Computed values

Zr2TiN3 (P-3m1), with the lattice vectors of HfZr2N3 by PBE → DOS near E_F (about ±0.2 eV) 0.377 states/eV per atom
wurtzite InN (P63mc) by r2SCAN0 → calculated minimum direct energy gap 1.654 eV; vs measured: band gap = 0.7 eV (photoluminescence)
Zn2STe (P-4m2) by MACE-MPA-0 (machine-learned potential) → volume per atom 24.9 Å³/atom
PbSc3S4 (Pm-3m) by vdW-DF-cx (remark: doubtful: it includes the strain energy of another functional's geometry) → mixing enthalpy with respect to Fm-3m ScS and Fm-3m PbS 244.2 meV atom⁻¹
GaBAs2 (P-4m2) by PET-OMAD-S (machine-learned potential) (remark: without LO-TO splitting) → top zone-centre optical mode 597 cm⁻¹
Cu3AlGa2O6 (C2/m) by LDA (remark: doubtful) → harmonic mean of the directional hole effective masses 1.494 mₑ
ZnTe (R3m) by HSE06+D3(BJ) → calculated E_g 2.26 eV; vs measured: ZnTe (F-43m): band gap = 2.26 eV (bulk)
ZnSiN2 (P3m1), at 1.5 GPa by PBEsol → harmonic mean of the directional hole effective masses 0.633 mₑ
NiLiH2 (P4/mmm) by PET-OMAD-S (machine-learned potential) → volume per atom 6.1 Å³/atom
palladosilicide (Pd2Si) by PBEsol (remark: without LO-TO splitting) → top zone-centre optical mode 370 cm⁻¹
NiAs-type NiTe (P63/mmc) by PBEsol → volume per atom 17.7 Å³/atom; vs measured: volume = 18.15 Å³/atom (diffraction)
B3 AlAs, under uniaxial strain of +0.5% in the [001] direction by PBE+D3(BJ) (remark: doubtful) → conduction-band effective mass 0.31 mₑ; vs measured: unstrained AlAs (F-43m): electron mass = 0.71 m_e (density-of-states, X minimum)